According to r2SCANh, F6 Fr1 Os1 in R3̄m, rhombohedral (+2% (101̄0) biaxial strain) has a largest local magnetic moment (spin contribution) of 1.709 Bohr magnetons, an E_strained − E_unstrained of 1.337 meV/atom and an average of the two in-plane principal stresses (tension taken as positive) of 0.517 GPa.
Experiment gives Ag1 Ce1 Ge1 (P63mc) an ordered moment of 1.6 μB (for Ce, neutron powder diffraction). According to rev-vdW-DF2, Ag1 Ce1 Ge1 in P6₃mc, hexagonal has a largest local magnetic moment (spin contribution) of 0.864 Bohr magnetons.
At the BLYP+U level, Ni3 O6 Pt1 in R3, rhombohedral shows a largest local magnetic moment (spin contribution) of 1.796 Bohr magnetons.
According to DFT-HSE06, Co1 F6 Pt1 in R3̄, rhombohedral (+1.6% (101̄0) biaxial strain) has a largest local magnetic moment (spin contribution) of 2.743 Bohr magnetons, an E_strained − E_unstrained of 1.606 meV/atom and an average of the two in-plane principal stresses (tension taken as positive) of 1.226 GPa.
In experiments on Fe2O3 (R-3c), the ordered moment is 5 μB (α, corundum, for Fe, approximate, neutron diffraction). According to r2SCAN+rVV10, ferric oxide in R3̄c, rhombohedral has a largest local magnetic moment (spin contribution) of 4.071 Bohr magnetons.
According to MS1, Sr2RuAlO6 in Fm-3m (+1.5% biaxial strain in the (001) plane) (remark: not the ground state) has a largest local magnetic moment (spin contribution) of 1.943 Bohr magnetons, an E_strained − E_unstrained of 4.598 meV/atom and an average of the two in-plane principal stresses (tension taken as positive) of 4.434 GPa.
When unstrained NiTiO3 (trigonal, R-3) is measured, the ordered moment is 2.2 μB (for Ni, 4.2 K). According to DFT-HSE06, ilmenite NiTiO3 in R-3 (-1.5% uniaxial strain along [0001], other dimensions held) (remark: not the ground state) has a largest local magnetic moment (spin contribution) of 1.734 Bohr magnetons, an E_strained − E_unstrained of 2.100 meV/atom and a uniaxial tensile stress (negative in compression) of -4.505 GPa.
At the vdW-DF-C09 level, Ag2 Fe1 S4 Sn1 in Fmm2, orthorhombic shows a largest local magnetic moment (spin contribution) of 3.038 Bohr magnetons.
At the DFT-PBEsol level, In1 Ni1 O2 in C2/m, monoclinic (remark: doubtful: two programs disagree under PBEsol) shows a largest local magnetic moment (spin contribution) of 0.681 Bohr magnetons.
At the DFT-HSE06 level, ZnVF6 in P312 (on the lattice of ZnNbF6) shows a largest local magnetic moment (spin contribution) of 0.966 Bohr magnetons.
Experimentally, Ba2 Mn1 O6 Te1 (Fm-3m) has an ordered moment of 4.34 μB (for Mn, 2.1 K, neutron powder diffraction). According to PBEsol+U, Ba2 Mn1 O6 Te1 in Fm3̄m, cubic (remark: not the ground state) has a largest local magnetic moment (spin contribution) of 4.586 Bohr magnetons.
At the DFT (LDA) level, Br2 Cl4 K2 Mn1 in I4/mmm, tetragonal shows a largest local magnetic moment (spin contribution) of 2.752 Bohr magnetons.
According to MS2, LiRuF6 in P312 has a largest local magnetic moment (spin contribution) of 2.124 Bohr magnetons.
According to DFT-PBEsol, Ba2RuTlO6 in Fm-3m (on the lattice of Ba2RuAlO6) has a largest local magnetic moment (spin contribution) of 1.540 Bohr magnetons.
According to AM05, K2NiF4-type rubidium tetrafluoromanganate(II) (remark: not the ground state) has a largest local magnetic moment (spin contribution) of 4.594 Bohr magnetons.
Measurements on Ni2GeO4 (cubic, Fd-3m) at ambient pressure find an ordered moment of 2.2 μB (for Ni, 4.2 K). At the r2SCAN+rVV10 level, nickel germanate in Fd3̄m, cubic (12 GPa) shows a largest local magnetic moment (spin contribution) of 1.664 Bohr magnetons.
At the CAM-B3LYP level, Ca1 F6 V1 Zn1 in P312, trigonal shows a largest local magnetic moment (spin contribution) of 2.453 Bohr magnetons.
According to DFT-r2SCAN, Hf8Co2MgAg in I4/mmm (remark: doubtful: two programs disagree under PBEsol) has a largest local magnetic moment (spin contribution) of 1.399 Bohr magnetons.
At the MS-B86bl level, Ba2 Ir1 O6 Zn1 in Fm3̄m, cubic (6 GPa) (remark: not the ground state) shows a largest local magnetic moment (spin contribution) of 1.473 Bohr magnetons.
Experimentally, BiFeO3 (R3c) has an ordered moment of 3.9 μB (for Fe, give or take 0.2, including the spin that spreads onto neighbouring oxygen, at 5 K, by inelastic neutron scattering, on a single crystal). At the DFT-PBEsol level, rhombohedral bismuth ferrite in R3c, rhombohedral (-1.5% axial strain along [0001] at fixed cross-section) shows a largest local magnetic moment (spin contribution) of 3.498 Bohr magnetons, an E_strained − E_unstrained of 1.240 meV/atom and a uniaxial tensile stress (negative in compression) of -2.218 GPa.
Experimentally, unstrained Ba2 La1 O6 Ru1 (P-1) has an ordered moment of 1.96 μB (powder, for Ru, neutron diffraction). At the DFT-PBEsol level, Ba2 La1 O6 Ru1 in R3̄, rhombohedral (+2% axial strain along [0001] at fixed cross-section) (remark: not the ground state) shows a largest local magnetic moment (spin contribution) of 1.676 Bohr magnetons, an E_strained − E_unstrained of 3.128 meV/atom and a uniaxial tensile stress (negative in compression) of 3.169 GPa.
At the AM05+U+SOC level, Ca1 Co1 O8 S2 in C2/m, monoclinic shows a largest local magnetic moment (spin contribution) of 2.772 Bohr magnetons and a largest magnitude of the atomic orbital moment μL of 0.170 Bohr magnetons.
At the DFT-PBEsol level, F6 Mo1 V1 in R3̄, rhombohedral (under uniaxial strain of +1.5% in the [112̄0] direction) shows a largest local magnetic moment (spin contribution) of 1.853 Bohr magnetons, an E_strained − E_unstrained of 0.282 meV/atom and a uniaxial tensile stress (negative in compression) of 0.455 GPa.
At the PBEsol+SOC level, F6 Fe1 Fr1 in R3̄m, rhombohedral shows a largest local magnetic moment (spin contribution) of 2.284 Bohr magnetons and a largest magnitude of the atomic orbital moment μL of 0.007 Bohr magnetons.
According to BLYP, Co1 O2 Se2 Sr2 Zn1 in P3m1, trigonal (under uniaxial strain of -1% in the [112̄0] direction) (remark: not the ground state) has a largest local magnetic moment (spin contribution) of 2.430 Bohr magnetons.
At the r2SCAN+rVV10 level, Mn1 Te4 Zn3 in P4̄2m, tetragonal (-1.6% (110) biaxial strain) shows a largest local magnetic moment (spin contribution) of 4.485 Bohr magnetons.
At the DFT-HSE06 level, O4 Rb4 Ru1 in C2/m, monoclinic (+1.12% [100]/[010] shear strain) shows a largest local magnetic moment (spin contribution) of 1.143 Bohr magnetons, an E_strained − E_unstrained of 0.057 meV/atom and a shear component of the stress tensor of 0.076 GPa.
At the OFR2 level, Na2AuCoO4 in Cm (-0.75% biaxial strain in the (100) plane) shows a largest local magnetic moment (spin contribution) of 1.558 Bohr magnetons.
According to HSE06+D3, VSeBr in P21/m (at 2 GPa) has a largest local magnetic moment (spin contribution) of 2.094 Bohr magnetons.
At the DFT-r2SCAN level, Cs1 Li1 Mn1 Te2 in I4̄m2, tetragonal (-0.8% (001) biaxial strain) (remark: not the ground state) shows a largest local magnetic moment (spin contribution) of 4.547 Bohr magnetons, an E_strained − E_unstrained of 0.574 meV/atom and an average of the two in-plane principal stresses (tension taken as positive) of -0.350 GPa.
According to DFT-PBEsol, CuSnF6 in P-1 has a largest local magnetic moment (spin contribution) of 0.753 Bohr magnetons.
According to DFT-HSE06, Co1 Cs2 Rh1 S4 in Imm2, orthorhombic has a largest local magnetic moment (spin contribution) of 2.404 Bohr magnetons.